DFT results

formula & symmetry & case & experiment & method & mean atomic volume [Å³ per atom] \\
\hline
SiSb & Fm-3m & - & - & DFT (PBE) & 22.5 \\
VTaSi2 & R-3m & - & - & DFT (PBE) & 15.9 \\
β-brass (CuZn) & Pm-3m & - & volume = 12.77 Å³/atom (diffraction) & DFT (PBEsol) & 12.4 \\
O₆PtSr₄ & R3̄c, rhombohedral & - & volume = 14.81 Å³/atom (diffraction) & DFT (PBE) & 15.4 \\
FeO₂Zn & P4/mmm, tetragonal & - & - & rev-vdW-DF2 & 10.2 \\
orthorhombic tridymite (O₂Si) & C222₁, orthorhombic & uniaxial strain ∥ [010]: +2% & unstrained O2Si (C2221): volume = 15.08 Å³/atom (diffraction) & Tersoff (force field) & 15.7 \\
Na3AlGeSe & Ima2 & - & - & DFT (PBEsol) & 24.8 \\
cubic O₃SrTi & - & uniaxial strain ∥ [111]: -1.5% & unstrained O3SrTi (Pm-3m): volume = 11.85 Å³/atom (diffraction) & SevenNet-l3i5 (machine-learned potential) & 12.2 \\
B₁₂Gd & Fm3̄m, cubic & uniaxial strain ∥ [110]: +2% & - & MACE-MPA-0 (machine-learned potential) & 8.3 \\
AlGaP₂ & Cm, monoclinic & +1% biaxial strain parallel to (010) & - & DFT (PBE) & 21.2 \\
Ga₅N₆Sc & Cm, monoclinic & - & - & GFN1-xTB (tight binding) & 12.3 \\
Bi₂S₃ & R3̄m, rhombohedral & uniaxial strain ∥ [112̄0]: -1% & unstrained Bi2S3 (Pnma): volume = 25.35 Å³/atom (diffraction) & PBEsol+D3(BJ) & 24.2 \\